DFT results

We ran DFT (PBEsol) on cubic dilithium sulfide and found that its atomic volume is 15 Å3/atom. In experiments on it, the volume is 15.62 Å³/atom (diffraction).
When B2 HfRu (Pm-3m, cubic) is calculated with revTPSS, the atomic volume is 17 Å3/atom. When it is measured, the volume is 16.77 Å³/atom (diffraction).
We ran HSE06+D3 on 1T-titanium(IV) telluride (P-3m1, trigonal) and found that its atomic volume is 24 Å3/atom. In the lab, it shows a volume of 26.76 Å³/atom (diffraction).
When EuPd₂Si₂ (I4/mmm, tetragonal) is calculated with B3LYP, the atomic volume is 19 Å3/atom.
We ran vdW-DF2 on LaSbS2Br2 (P21/c) and found that its atomic volume is 32 Å3/atom. Experimentally, it has a volume of 28.48 Å³/atom (diffraction).
When ytterbium dititanate (Fd-3m, cubic) is calculated with AM05, the atomic volume is 11 Å3/atom. When it is measured, the volume is 11.48 Å³/atom (293 K, diffraction).
We ran rev-vdW-DF2 on Mn₃Ta₂O₈ (I4₁/a, tetragonal) and found that its atomic volume is 12 Å3/atom. As measured, it has a volume of 11.81 Å³/atom (100 K, diffraction).
We ran rVV10 on L10 iron platinum and found that its atomic volume is 14 Å3/atom. Experiment gives it a volume of 13.70 Å³/atom (diffraction).
We ran r2SCANh on diiridium trisulfide (Pbcn, orthorhombic) and found that its atomic volume is 16 Å3/atom.
We ran r2SCANh on Ba₂TbNbO₆ (I4/m, tetragonal) and found that its atomic volume is 15 Å3/atom. In experiments on it, the volume is 15.19 Å³/atom (diffraction).
When YCu (Pm-3m, cubic) is calculated with PET-OMATPES (a learned potential that was trained on r2SCAN), at its own relaxed structure and not DFT's, the atomic volume is 21 Å3/atom.
We ran optB88-vdW on B2 titanium nickelide (Pm-3m, cubic) and found that its atomic volume is 14 Å3/atom. Experimentally, TiNi (P21/m) has a volume of 13.73 Å³/atom (diffraction).
When zirconium silicon sulfide (P4/nmm, tetragonal) is calculated with r2SCAN-L, the atomic volume is 17 Å3/atom. In experiments on ZrSiS (P4/nmm), the volume is 16.86 Å³/atom (diffraction).
We ran B3LYP on C16 Zr₂Ni (I4/mcm, tetragonal) and found that its atomic volume is 19 Å3/atom. When it is measured, the volume is 18.32 Å³/atom (diffraction).
We ran revPBE+D3 on α-TiAu and found that its atomic volume is 16 Å3/atom. When TiAu (Pm-3m) is measured, the volume is 17.23 Å³/atom (diffraction).
We ran DFT-LDA on mixed-valence perovskite CsAuI₃ and found that its atomic volume is 37 Å3/atom. When it is measured, the volume is 41.49 Å³/atom (297 K, diffraction).